First-principles data

When gamma-GaSe is calculated with PET-MAD-S 1.6+D3(BJ) (machine-learned potential) (remark: without LO-TO splitting), the top optical phonon is 305 cm⁻¹. In experiments on it, the highest zone-centre phonon is 307.4 cm⁻¹ (γ, single crystal, 298 K, A1 mode, Raman scattering).

When WSe3 (Im-3) is calculated with GFN1-xTB (tight binding) (remark: without LO-TO splitting), the top optical phonon is 277 cm⁻¹.

We ran hybrid DFT (HSE06) on B2 CoSi (+2.25% shear strain between [001] and [110]) (remark: without LO-TO splitting) and found that its top optical phonon is 302 cm⁻¹. Experiment gives unstrained CoSi (P213) a highest zone-centre phonon of 420 cm⁻¹ (single crystal, infrared reflectivity).

When Cd4SnGeO8 (C2/m, monoclinic) is calculated with MACE-MPA-0 (machine-learned potential) (remark: without LO-TO splitting), the top optical phonon is 595 cm⁻¹.

When lutetium aluminum oxide (LuAlO3) (Imma, orthorhombic) is calculated with DFT (PBEsol) (remark: without LO-TO splitting), the top optical phonon is 757 cm⁻¹.

We ran HSE06+D3(BJ) on AsF3 (Pna21, orthorhombic) (at 1.5 GPa) (remark: without LO-TO splitting) and found that its top optical phonon is 724 cm⁻¹.

When barium strontium beryllium arsenide (BaSrBeAs2) (Cmc21, orthorhombic) is calculated with hybrid DFT (HSE06) (remark: without LO-TO splitting), the top optical phonon is 520 cm⁻¹.

When cesium iodide (CsI2) (C2/m, monoclinic) (-1% biaxial strain in the (100) plane) is calculated with DFT (PBEsol) (remark: without LO-TO splitting), the top optical phonon is 160 cm⁻¹.

When CaHf2Pt3 (P4/mmm) is calculated with MACE-MPA-0 (machine-learned potential) (remark: without LO-TO splitting), the top optical phonon is 159 cm⁻¹.

We ran hybrid DFT (HSE06) on tetragonal Fe2B (I4/mcm, tetragonal) (at 16 GPa) (remark: without LO-TO splitting) and found that its top optical phonon is 619 cm⁻¹.

When the Ca-Ag compound CaAg (Cmcm, orthorhombic) (on the lattice of YAg) is calculated with DFT (r2SCAN) (remark: without LO-TO splitting), the top optical phonon is 202 cm⁻¹.

We ran DFT (PBEsol) on V2MoAu (P4/mmm) (on the lattice of Ti2MoAu) (remark: without LO-TO splitting) and found that its top optical phonon is 250 cm⁻¹.